Calculated properties

compound, symmetry, case, functional, remark, result, measured
Zn7S2Se5, Cm, "neutral Zn vacancy (site 6 of 7), 42-atom cell, from the pure elements", GGA-PBEsol, -, E_form 3.8 eV, -
tetragonal SnAu3Sb2(100) surface, "I4/mmm, no. 139", 6.0 Å film, HSE, -, DOS near E_F (about ±0.2 eV) 0.474 states/eV per atom, -
orthorhombic SnAu(001) surface, "Pnma, no. 62", 11.1 Å film, TASK, -, computed energy band gap 0.0 eV, "bulk SnAu (B8_1, P63/mmc): band gap 0 eV (a metal, no gap)"
rhombohedral MoV2HfO6, "R3, no. 146", -, r²SCAN, -, maximum site-projected spin moment 2.000 Bohr magnetons, -
tetragonal Ga3Ti2(110) surface, "P4/m, no. 83", 4.4 Å film, HSE, -, E_vac − E_F 3.8 eV, -
InCrO3, Pnma, -, HSE, not the ground state, maximum site-projected spin moment 2.600 Bohr magnetons, "ordered moment 2.5 μB (for Cr, 1.5 K, neutron powder diffraction)"
trigonal Ga6Ti10C, "P-31m, no. 162", -, SevenNet-l3i5 (machine-learned potential), -, shear modulus (VRH average) 50.14 GPa; Hill Young's modulus E_H 130.3 GPa; C11 201.0 GPa; C12 91.95 GPa; C13 69.29 GPa; C33 137.7 GPa, -
Fe2Ni3Cu, P4/mmm, -, GGA-PBEsol, -, V/N 11 A^3/atom, -